Simulation summary

| crystal | space group | case | theory | remark | top optical phonon [cm⁻¹] | experiment |
|---|---|---|---|---|---|---|
| ordered Ga0.5Al0.5Te0.125Se0.875 | P3m1, trigonal | uniaxial strain ε = -2% along [11-20] | PET-MAD-S 1.6+D3(BJ) (machine-learned potential) | without LO-TO splitting | 443 | - |
| AsBrTe | P3m1, trigonal | lattice parameters set to TeAsCl values | HSE06+D3 | without LO-TO splitting | 250 | - |
| Br6In2Pb | R3, rhombohedral | - | DFT (LDA) | without LO-TO splitting | 229 | - |
| Mo2NbSe8W | Pmm2, orthorhombic | - | r2SCAN+D3(BJ) | without LO-TO splitting | 334 | - |
| AsGdO4 | I41/amd, tetragonal | shear strain of +3.38% between the [110] and [001] directions | PBE0 | without LO-TO splitting | 897 | unstrained AsGdO4 (I41/amd): highest zone-centre phonon 887 cm⁻¹ (polarised Raman) |
| AlAs3Ga2 | P3m1, trigonal | +3.6% biaxial strain parallel to (0001), zero out-of-plane strain | DFT-PBEsol | without LO-TO splitting | 352 | - |
| BaCaMg | I4mm, tetragonal | biaxially strained by -1% in the (110) plane | DFT-HSE06 | without LO-TO splitting | 183 | - |
| ullmannite-type IrSbSe | - | - | DFT-PBEsol | without LO-TO splitting | 237 | - |
| Sr8RuPt3 | Pm-3m | - | HISS | without LO-TO splitting | 149 | - |
| ordered CsSnP0.5Sb0.5 | P3m1, trigonal | - | DFT-HSE06 | without LO-TO splitting | 260 | - |
| BrF2Rb | P63/mmc, hexagonal | - | SevenNet-0 (machine-learned potential) | without LO-TO splitting | 424 | - |
| CrNi8V | P4/m, tetragonal | biaxially strained by +2.4% in the (001) plane | SevenNet-0 (machine-learned potential) | without LO-TO splitting | 283 | - |
| ordered Ba0.5Sr0.5PtGe3 | Amm2, orthorhombic | uniaxial strain ε = -1.5% along [001] | PET-MAD-S 1.6 (machine-learned potential) | without LO-TO splitting | 218 | - |
| O8SiZr3 | I-42m, tetragonal | - | DFT-r2SCAN | without LO-TO splitting | 847 | - |
| Rh3P3I5Cl | P31m | - | PET-MAD-S 1.6+D3(BJ) (machine-learned potential) | without LO-TO splitting | 434 | - |
| Si2S3O | C2 | +3% biaxial strain in the (010) plane, other dimensions held | DFT-PBEsol | without LO-TO splitting | 917 | - |
| CuAu-type In0.5Ga0.5As | - | uniaxial strain ε = +3% along [001] | DFT-PBEsol | without LO-TO splitting | 236 | - |
| ordered MgSe0.2Te0.8 | I-4m2, tetragonal | - | DFT-PBEsol | without LO-TO splitting | 288 | - |
| BaCu2O2 | I41/amd | +3% shear strain between [100] and [001] | DFT-r2SCAN | without LO-TO splitting | 613 | - |
| CaMg5As4 | P-3m1 | -4.5% biaxial strain in the (10-10) plane | DFT-PBEsol | without LO-TO splitting | 299 | - |
| ordered Ga0.5Al0.5Sb | C2/m, monoclinic | - | DFT-PBEsol | without LO-TO splitting | 324 | - |
| Ga5InSe3Te3 | Cm, monoclinic | uniaxial strain ε = -2% along [010] | PET-OMAD-S+D3(BJ) (machine-learned potential) | without LO-TO splitting | 289 | - |
| C3N3NbTi5 | P4mm, tetragonal | - | DFT-PBEsol | without LO-TO splitting | 660 | - |
| ZrCuIn2 | P4/mmm | on the lattice of ZrAgIn2 | DFT-PBEsol | without LO-TO splitting | 198 | - |